formula; symmetry; case; method; remark; result; experiment
HfZrO4; Pc; (010) surface, 15.9 Å film; GGA-PBE; -; ionisation energy 7.22 eV; -
alpha-cristobalite SiO2; P41212; neutral Si vacancy, 24-atom cell; GGA-PBE; -; "net spin magnetization integrated over the cell 3.999 μ_B; maximum local spin moment 0.761 μ_B"; -
Ruddlesden-Popper Ba₂PbO₄(001); I4/mmm; thickness t = 6.6 Å; optB88-vdW; -; E_vac − E_CBM 1.75 eV; -
Mg₂Zn₃S₄Se; Cm; neutral Mg-site vacancy (next to 4 S), 30-atom simulation cell; GGA-PBEsol; doubtful: the moment doesn't fit the electron count, so bands are partly filled on this k-mesh; "net spin magnetization integrated over the cell 1.667 μ_B; maximum local spin moment 0.206 μ_B"; -
theta-Al₂O₃; C2/m; neutral Al-site vacancy (6-fold site), supercell of 30 atoms, under aluminum-rich conditions; SevenNet-0 (machine-learned potential); -; defect formation energy 12.06 eV; -
ordered Ga₀.₂₅Al₀.₇₅Sb; Pm; -; WC; doubtful: it includes the strain energy of another functional's geometry; ΔE_f -0.13 eV per atom; -
ZrS₂ (zirconium sulfide); -; As replacing S in a sheet, biaxial strain ε_∥ = +1%, As doping level 12.5%; HSE; doubtful: the k-mesh, or the interpolation on it, may be too coarse; theoretical largest energy gap near the Fermi level 1.174 eV; -
Bi₂Sb₄Te₉; P-3m1; -; PET-OMAD-S+D3(BJ) (machine-learned potential); -; ΔE_f -0.15 eV per atom; -
Na6ZnSn2; C2/m; (010) surface, 5.5 Å film; GGA-PBE; -; "nearest-neighbor distance averaged over all atoms 2.881 Å; z_max − z_min of the slab's atomic positions 3.266 Å; shortest nearest-neighbor distance 2.588 Å"; -
GeSi₂C₂Sn; P3m1; -; rVV10; -; mean density of states in a window of roughly ±0.4 eV centred on E_F 0.120 states/eV per atom; -
ordered W₀.₅Mo₀.₅Se₂; C2/m; -; LDA; -; theoretical band gap 0.90 eV; W0.5Mo0.5Se2 (monolayer, P63/mmc): optical gap 1.57 eV (monolayer, 300 K, photoluminescence)
Ta2NbN3; P-6; -; LAK; -; mean density of states in a window of roughly ±0.4 eV centred on E_F 0.093 states/eV per atom; -
Sn₂GeZnO₄; Pm; 2D slab, 2L; rVV10; -; electron effective mass m* 1.12 m₀; -
Be₂LaScO₅ (beryllium lanthanum scandium oxide); Cc; -; SevenNet-l3i5 (machine-learned potential); -; incompressibility 93 GPa; -
Hf₂SnPtS₈ (hafnium tin platinum sulfide); P2/m; -; PBE+D3(BJ); -; "a-axis lattice constant 6.233 Å; lattice parameter b 3.605 Å; c-axis lattice parameter 11.21 Å; angle β between the conventional lattice vectors a and c 90.15 °"; -
SrCa₂Cu₃O₆ (strontium calcium copper oxide); P2/m; Cl replacing O (site 1 of 2), 1 out of 12; r²SCAN; -; mean density of states in a window of roughly ±0.4 eV centred on E_F 0.158 states/eV per atom; -